Computed values

Formula; Symmetry; measured; Method; Remark; Result
pyrite-type manganese disulfide; -; a = 6.101 Å (single crystal, single-crystal X-ray diffraction); HSE06+D3; D3 may have made this false; unit cell dimension a 6.001 Å
rock salt barium selenide; -; a = 6.62 Å (rock-salt); PBE0; -; unit cell dimension a 6.636 Å
Sc5Ge3; P63/mcm, no. 193; a = 7.94, c = 5.88 Å (hexagonal); PBE0; -; "unit cell dimension a 7.928 Å; c-axis lattice parameter 5.885 Å"
α-titanium; -; a = 2.95, c = 4.688 Å (A3 (hcp)); PBE0; -; "unit cell dimension a 2.925 Å; c-axis lattice parameter 4.633 Å"
niobium tin carbide MAX phase; -; a = 3.245, c = 13.77 Å (hexagonal H-phase (Cr2AlC type, MAX phase), ceramic, powder X-ray diffraction); r2SCAN+rVV10; -; "unit cell dimension a 3.255 Å; c-axis lattice parameter 13.758 Å"
CuF; F-43m; -; B3LYP; -; unit cell dimension a 4.914 Å
C15 ScNi2; -; a = 6.926 Å (C15 Cu2Mg type); LDA; -; unit cell dimension a 6.730 Å
Sc5Sn3; P63/mcm, no. 193; a = 8.35, c = 6.055 Å (diffraction); r²SCAN; -; "unit cell dimension a 8.424 Å; c-axis lattice parameter 6.094 Å"
ZrPt; Cmcm, no. 63; -; r²SCAN; -; "unit cell dimension a 3.442 Å; unit cell dimension b 10.399 Å; c-axis lattice parameter 4.279 Å"
inverse Heusler Fe2CoSi; F-43m; a = 5.64 Å (polycrystal, 295 K, powder X-ray diffraction); optB88-vdW; -; unit cell dimension a 5.601 Å
RbPb2Cl5; P21/c, no. 14; -; r2SCAN+D3; -; "unit cell dimension a 8.975 Å; unit cell dimension b 7.966 Å; c-axis lattice parameter 12.502 Å; unit-cell angle β 90.13 deg"
C40 niobium disilicide; -; a = 4.785, c = 6.576 Å (CrSi2 type (C40), X-ray diffraction); LDA; -; "unit cell dimension a 4.745 Å; c-axis lattice parameter 6.534 Å"
rock salt tantalum carbide; -; a = 4.454 Å (cubic); revPBE; -; unit cell dimension a 4.490 Å
Mg7Si4O14(OH)2; C2, no. 5; -; SCAN; -; "unit cell dimension a 10.149 Å; unit cell dimension b 11.556 Å; c-axis lattice parameter 5.648 Å; unit-cell angle β 126.38 deg"
chalcopyrite zinc tin antimonide; -; a = 6.284, c = 12.556 Å (295 K, powder XRD); r2SCAN+D4; -; "unit cell dimension a 6.286 Å; c-axis lattice parameter 12.616 Å"
matlockite-type lead fluorobromide; -; a = 4.19, c = 7.61 Å (E0_1 type); HSE06+D3; -; "unit cell dimension a 4.151 Å; c-axis lattice parameter 7.509 Å"
α-lanthanum; -; a = 3.77, c = 12.159 Å (double hcp, 298 K); LDA; -; "unit cell dimension a 3.595 Å; c-axis lattice parameter 11.507 Å"
IrGe; Pnma; a = 5.611, b = 3.49, c = 6.281 Å (diffraction, on the paper's own axes); r2SCAN+D4; -; "unit cell dimension a 5.561 Å; unit cell dimension b 3.557 Å; c-axis lattice parameter 6.260 Å"
thorium oxysulfide; P4/nmm, no. 129; a = 3.963, c = 6.746 Å (PbFCl type); HSEsol; -; "unit cell dimension a 3.931 Å; c-axis lattice parameter 6.695 Å"
Ag7AsS6; P213, no. 198; a = 10.475 Å (diffraction); PBEsol; -; unit cell dimension a 10.344 Å
TeI4; I41/amd; a = 16.12, c = 11.2 Å (tetragonal, X-ray diffraction); HSE06+D3; -; "unit cell dimension a 16.585 Å; c-axis lattice parameter 11.544 Å"
NdB4; P4/mbm; a = 7.22, c = 4.103 Å (295 K, powder XRD); BEEF-vdW; -; "unit cell dimension a 7.237 Å; c-axis lattice parameter 4.123 Å"
CaMg2; P63/mmc, no. 194; a = 6.23, c = 10.12 Å (C14); RPBE; -; "unit cell dimension a 6.317 Å; c-axis lattice parameter 10.217 Å"
chalcopyrite manganese germanium diphosphide; -; -; r²SCAN; -; "unit cell dimension a 5.579 Å; c-axis lattice parameter 10.599 Å"
NaCl-type thulium arsenide; -; a = 5.719 Å (NaCl structure); PBE0; -; unit cell dimension a 5.723 Å
cubic Laves phase NdIr2; -; a = 7.605 Å (C15 Cu2Mg type); revPBE+D3; -; unit cell dimension a 7.591 Å
La2O2Te; I4/mmm; a = 4.119, c = 13.085 Å (powder X-ray diffraction); vdW-DF2; -; "unit cell dimension a 4.230 Å; c-axis lattice parameter 13.523 Å"
Na2CdGe2Se6; Cc, no. 9; -; MS2; -; "unit cell dimension a 7.641 Å; unit cell dimension b 13.246 Å; c-axis lattice parameter 12.136 Å; unit-cell angle β 98.31 deg"
YAu2; I4/mmm, no. 139; a = 3.691, c = 8.959 Å (MoSi2 type); PBE; -; "unit cell dimension a 3.751 Å; c-axis lattice parameter 9.071 Å"
cadmium telluromolybdate; P-421m, no. 113; a = 5.284 Å (tetragonal); HSEsol; -; "unit cell dimension a 5.226 Å; c-axis lattice parameter 9.042 Å"
sillenite Bi12GeO20; -; a = 10.146 Å (body-centred cubic); optB88-vdW; -; unit cell dimension a 10.229 Å
Cu6Sn5; C2/c, no. 15; a = 11.022, b = 7.282, c = 9.827 Å (on the paper's own axes); OFR2; -; "unit cell dimension a 10.969 Å; unit cell dimension b 7.245 Å; c-axis lattice parameter 9.743 Å; unit-cell angle β 98.45 deg"